DFT results

| compound | symmetry | system | theory | remark | result | observed |
|---|---|---|---|---|---|---|
| ZrNbSe4 | P2/m | - | LDA | - | N(E) within ~0.2 eV of E_F 0.459 states/eV per atom | - |
| LuScNb2Si2 | P21/m | - | HSE03 | - | N(E) within ~0.4 eV of E_F 0.625 states/eV per atom | - |
| SrZrTeO6 | P312 | - | rSCAN | - | calculated electronic band gap 3.37 eV | - |
| Sn3Mg2Se2Te3 | Immm | -0.75% biaxial strain in the (001) plane | HSE | - | d_max from Te to its first coordination shell 3.177 Å; ε_zz (z normal to the (001) plane) 0.477 % | - |
| W2TiMoS8 | P3m1 | -0.8% biaxial strain in the (0001) plane | r²SCAN+rVV10 | - | atomic volume 18.1 A^3/atom | - |
| elemental bromine | Cmce | - | LDA | - | atomic volume 27.4 A^3/atom | volume = 32.25 Å³/atom (80 K, diffraction) |
| SnGePb6 | Pmm2 | at 0.5 GPa | GGA-PBEsol | - | atomic volume 37.3 A^3/atom | - |
| HfTaS3Te | P3m1 | - | r²SCAN+rVV10 | - | enthalpy of formation -1.25 eV/atom | - |
| ZrPt2In | Fm-3m | - | r²SCAN | - | unit cell dimension a 6.614 Å; density 13.69 g/cc; average distance from each atom to its closest neighbor 2.864 Å | - |
| MoNi7 | P-6m2 | +1% biaxial strain in the (0001) plane, other dimensions held | r²SCAN | - | N(E) within ~0.2 eV of E_F 1.125 states/eV per atom; strain energy 3.804 meV atom⁻¹; half-trace of the in-plane stress tensor (compression negative) 5.305 GPa | - |
| Y2Ir2Co | Immm | - | N12 | - | calculated electronic band gap 0.00 eV | - |
| La4SbS7 | P-4m2 | - | GGA-PBEsol | - | enthalpy of formation -1.82 eV/atom | - |
| TaAsP | P2/c | -0.8% uniaxial strain along [010] | r²SCAN | - | atomic volume 16.9 A^3/atom | - |
| bismuth sulphide | Pccn | +2.4% biaxial strain in the (001) plane | revTPSS | - | CBM effective mass 0.35 m₀ | Bi2S3 (Pnma): electron mass = 0.76 m_e (polycrystal, 3.4e+19 carriers per cm³, 295 K) |
| YAlGeO5 | Pbam | +4.5% biaxial strain in the (010) plane | HSE | - | calculated minimum direct band gap 5.542 eV | - |
| Pt2Se3 | R-3m | - | LDA | - | calculated electronic band gap 0.00 eV | - |
| Al6BP7 | R3m | - | PET-OMat-S (machine-learned potential) | - | elastic modulus C44 43.03 GPa; polycrystalline Poisson's ratio ν (Hill average) 0.268; empirical Vickers hardness estimate 7.228 GPa; polycrystalline longitudinal sound velocity 8.002 km s⁻¹; polycrystalline transverse sound velocity 4.507 km s⁻¹; Θ_D (elastic) 553.6 K | - |
| Mo3Ir2NiSi3 | P3m1 | on the lattice of Mo3Co2NiSi3 | LDA | - | N(E) within ~0.2 eV of E_F 0.546 states/eV per atom | - |
| MnFe2Pt2Co | P4/mmm | - | revTPSS | - | N(E) within ~0.2 eV of E_F 0.492 states/eV per atom; spin polarisation near the Fermi level -39.58 %; largest atomic spin magnetic moment 3.824 Bohr magnetons | - |
| Zr2MoSi2 | P4/mbm | - | PET-OMAD-S (machine-learned potential) | - | atomic volume 16.7 A^3/atom | - |
| Sc2GeO5 | C2/c | +2% uniaxial strain along [010], other dimensions held | HSE | doubtful | direction-averaged hole mass m_h (harmonic mean) 1.504 m₀ | - |
| BeHgGe2As4 | Aem2 | - | r²SCAN | doubtful: the gap is so narrow that the bands may be inverted | direction-averaged hole mass m_h (harmonic mean) 0.071 m₀ | - |
| Pb4Cd2TeSSe4 | C2 | -0.8% biaxial strain in the (100) plane | r²SCAN | - | atomic volume 27.6 A^3/atom | - |
| Rb2KYF6 | Fm-3m | - | GGA-PBEsol | - | atomic volume 20.1 A^3/atom | - |